When vanadium replacing Cr (site 1 of 2) in AgBiCr2O8 (space group #82) (1 of 8 replaced) is calculated with DFT-HSE06, the net spin moment of the cell is 1 μB.
When Sc2InS (space group R3m) is calculated with DFT-HSE06, the computed band gap is 0.0 eV.
We ran HSE06+D3 on ZrOHBr (space group #160) and found that its hole mass (harmonic mean over directions) is 1.775 m_e.
When As replacing Se (As_Se) in Sb2S2Se (space group #166) (1 of 7 replaced) is calculated with r2SCAN+D3(BJ), the computed widest gap near the Fermi level is 0.694 eV and the computed gap between filled and empty levels is 0.000 eV. As measured, Sb2S2Se (alloy, Pnma) has a band gap of 1.42 eV (film, optical transmission).